| Compound | Symmetry | System | Method | V/N [Å³ per atom] | measured |
|---|---|---|---|---|---|
| orthorhombic KScPb2O6 | Amm2 | at 10 GPa | PBE | 14.4 | - |
| monoclinic ordered AlP0.2As0.4Sb0.4 | Cm | +2.4% uniaxial strain along [001] | PET-MAD-S 1.6 (machine-learned potential) | 25.2 | - |
| cristobalite-type boron orthophosphate | - | - | PBEsol | 10.7 | volume = 10.38 Å³/atom (diffraction) |
| tetragonal CuSn3O4 | P4mm | - | rev-vdW-DF2 | 16.8 | - |
| trigonal MgZn2S3 | P3m1 | - | r2SCAN | 20.6 | - |
| ScZnInC2 | P-4m2 | - | TPSS | 15.5 | - |
| cubic cuprous sulfide (Cu2S) | Pn-3m | - | WC | 19.6 | Cu2S (P43212): volume = 15.02 Å³/atom (diffraction) |
| B20 cobalt monosilicide | - | +1.5% biaxial strain in the (001) plane | PBE | 11.1 | - |
| trigonal In3Ga2BN6 | P3m1 | at 2.5 GPa | GFN1-xTB (tight binding) | 13.3 | - |
| MgCd2HgSe4 | Pmm2 | -1.5% uniaxial strain along [010] | PBE | 29.1 | - |
| cubic PtInSn | F-43m | +2.4% uniaxial strain along [001] | PBEsol | 22.0 | - |
| orthorhombic InCuO | Aem2 | -3% uniaxial strain along [100] | SevenNet-0 (machine-learned potential) | 17.2 | - |
| Bi2RuFeO6 | R3 | - | PBE | 12.8 | - |
| cubic ordered Mg0.75Zn0.25O | Pm-3m | at 10 GPa | SevenNet-0 (machine-learned potential) | 9.2 | - |
| monoclinic AlSc3O6 | Cm | - | PBE | 11.6 | - |
| trigonal Co2AlSi2 | P-3m1 | - | PW91 | 12.4 | - |